Simulation summary

| formula | symmetry | case | observed | method | remark | result |
|---|---|---|---|---|---|---|
| LiY2GaO(001) | P4/mmm, No. 123 | - | - | r²SCAN | - | surface energy 1.33 J/m² |
| MgAlBO4 | Pnma | - | volume = 8.66 Å³/atom (diffraction) | r2SCAN+rVV10 | - | volume 8.6 Å³ per atom |
| SrCa4(PO4)3F | P2_1/m, No. 11 | - | - | HSE06 | - | calculated band gap 7.35 eV |
| Mn6FeCo5 | Immm, No. 71 | - | - | r²SCAN | - | density 7.94 g/cm³; energy above competing phases 132 meV/atom; cohesive energy 4.06 eV/atom; states at Fermi level 0.56 per eV per atom |
| Sr4BiAsO | I4mm, No. 107 | - | - | r2SCAN+rVV10 | - | volume 29.5 Å³ per atom |
| Y2FeRh3 | P6_3/mmc, No. 194 | - | - | r²SCAN | - | shear modulus 45 GPa; Young's modulus 121 GPa |
| ordered Mg0.5Hg0.5SnP2 | I-4, No. 82 | - | - | r2SCAN+rVV10 | - | net magnetic moment 0.00 μB per atom |
| CsNaZn3O4 | Cm | (001) surface | - | r²SCAN | may be polar | surface energy 0.98 J/m² |
| CaLaCrTiO6 | Pc, No. 7 | - | - | r2SCAN+U | - | net magnetic moment 0.00 μB per atom |
| ThIr3Ga2 | P6/mmm | - | - | r²SCAN | - | formation energy -0.79 eV per atom |
| NbFeB | P-62m, No. 189 | - | - | r²SCAN | - | formation energy -0.51 eV per atom |
| Zr3GeO8 | I-42m, No. 121 | - | volume = 10.91 Å³/atom (diffraction) | r2SCANh | - | volume 10.9 Å³ per atom |